First-principles data

OsSe2 (space group Pa-3), -2.4% biaxial strain in the (001) plane
functional: MACE-MPA-0 (machine-learned potential)
volume: 17.3 Å³/atom
experiment: unstrained OsSe2 (Pa-3): volume = 17.52 Å³/atom (diffraction)

cryolite-type Na3YF6 (space group P21/c)
functional: r²SCAN
volume: 13.9 Å³/atom

ZrSrO3 (space group P4mm)
functional: PET-OMat-S (machine-learned potential)
volume: 14.6 Å³/atom
experiment: ZrSrO3 (Pnma): volume = 13.79 Å³/atom (diffraction)

BiSbSe2Te (space group R3m), +2.4% biaxial strain in the (0001) plane
functional: GW (G0W0@PBE)
computed smallest direct gap: 0.505 eV
experiment: unstrained BiSbSe2Te (tetradymite solid solution, R-3m): band gap = 0.3 eV (77 K, scanning tunneling spectroscopy)

SnCs2BrI5 (space group I4mm)
functional: r²SCAN
formation energy: -1.29 eV/atom

Bi2S3, two-dimensional crystal, +6% uniaxial strain along a shortest lattice vector, other dimensions held
functional: LDA
remark: doubtful
hole mass (harmonic mean over directions): 0.640 m_e

ZrBaS2F2 (space group P4mm)
functional: SevenNet-0 (machine-learned potential)
volume: 18.2 Å³/atom

WSnTe8 (space group P422)
functional: PBEsol
remark: doubtful: it includes the strain energy of another functional's geometry
formation energy: 0.07 eV/atom

Sn2LaKO6 (space group P4/mmm)
functional: SevenNet-l3i5 (machine-learned potential)
shear modulus (Hill average): 81.37 GPa
Young's modulus (Hill average): 206.0 GPa
elastic constant C11: 268.2 GPa
elastic constant C12: 76.54 GPa
elastic constant C13: 87.81 GPa
elastic constant C33: 279.9 GPa

Ni3FeZr2 (space group R-3m)
functional: PBEsol
volume: 13.5 Å³/atom

RuSrO3 (space group I4/mcm), +2.25% biaxial strain in the (001) plane
functional: PET-OMat-S (machine-learned potential)
volume: 12.7 Å³/atom
experiment: unstrained RuSrO3 (Pnma): volume = 12.08 Å³/atom (diffraction)

Ga2InAs3 (space group I-4m2)
functional: GFN1-xTB (tight binding)
remark: without LO-TO splitting
highest zone-center phonon frequency: 237 cm-1

Sn4Pb2SSe5 (space group Cm)
functional: GLLB-SC
computed smallest direct gap: 0.353 eV

Rb2Sn2O5 (space group P4/mmm), -2.4% uniaxial strain along [100]
functional: SevenNet-0 (machine-learned potential)
volume: 16.9 Å³/atom

4H-ZnS, -0.8% biaxial strain in the (10-10) plane
functional: LDA
volume: 18.8 Å³/atom
experiment: unstrained ZnS (4-layer polytype, P63mc): volume = 19.81 Å³/atom (diffraction)

YAlSe3 (space group R-3c)
functional: PBEsol
lowest optical phonon at the zone centre (negative if imaginary): -96.70 cm⁻¹